Pd3Cu5 in Cmmm, No. 65, uniaxially strained by +1.6% along [001] by r2SCAN meta-GGA -> lowest optical phonon at the zone centre (negative if imaginary) 67.06 cm⁻¹
Sc2Zn3Al in Cm, No. 8 by r2SCAN meta-GGA -> formation energy -0.45 eV/atom
antifluorite Mg2C, ε_biax = +3% in the (001) plane, all other strains zero by r2SCAN+D4 -> lowest optical phonon at the zone centre (negative if imaginary) 344.2 cm⁻¹, mean electronic relative permittivity 8.195, long-wavelength refractive index (mean over directions) 2.863
Ca2Ag6AlGa3 in P-6m2 by PET-OMat-S (machine-learned potential) -> formation energy -0.25 eV/atom
TeO2 in Fdd2, at 15 GPa by Hartree-Fock -> calculated smallest direct gap 12.76 eV; vs lab value: TeO2 (alpha-TeO2 (paratellurite), P41212) at ambient pressure: smallest direct gap 3.79 eV (powder, diffuse reflectance spectroscopy)
Sr4ZnAu in P4/mmm, No. 123 by r2SCAN meta-GGA -> volume 38.2 Å³/atom
YRh2Ga3 in P6/mmm, No. 191 by optB88-vdW (remark: doubtful: it includes the strain energy of another functional's geometry) -> formation energy -0.66 eV/atom
W2RhCo in I4/mmm, No. 139 by PBEsol+DMFT -> largest lasting moment of a d shell in the paramagnet 0.135 μB, largest instantaneous moment of a d shell 1.467 μB, mass enhancement of the quasiparticles 1.162
BaLaNO in R3m, +0.5% biaxial strain in the (10-10) plane by HSE06 hybrid DFT -> calculated smallest direct gap 1.969 eV, energy relative to the unstrained cell 0.288 meV/atom, mean in-plane stress, positive in tension 0.532 GPa
In2CO in R-3m, No. 166 by r2SCAN meta-GGA -> density of states within about 0.2 eV of the Fermi level 0.100 states/eV per atom
NiZnAl in Imma, No. 74 by SOGGA (remark: doubtful: it includes the strain energy of another functional's geometry) -> formation energy -0.29 eV/atom
zinc-blende CdS in F-43m, -2% uniaxial strain along [001] by Stillinger-Weber (force field) -> energy relative to the unstrained cell 2.770 meV/atom, uniaxial stress, positive in tension -1.775 GPa
CdZnTe2 in Pmm2, No. 25 by Stillinger-Weber (force field) (remark: without LO-TO splitting) -> highest zone-center phonon frequency 268 cm-1
MgLa2HfO6 in R-3 by r2SCAN meta-GGA -> lowest optical phonon at the zone centre (negative if imaginary) -43.25 cm⁻¹, mean electronic relative permittivity 4.388, long-wavelength refractive index (mean over directions) 2.095, birefringence (extraordinary less ordinary index) -0.095
Zr4SnC2Sb in P-6m2, No. 187 by MACE-MPA-0 (machine-learned potential) -> elastic constant C44 91.99 GPa, Poisson's ratio (Hill average) 0.278, longitudinal speed of sound in a polycrystal 6.005 km/s, transverse speed of sound in a polycrystal 3.332 km/s, elastic Debye temperature 422.7 K
MnAl12 in Im-3 by HSE06 hybrid DFT -> density of states within about 0.4 eV of the Fermi level 0.213 states/eV per atom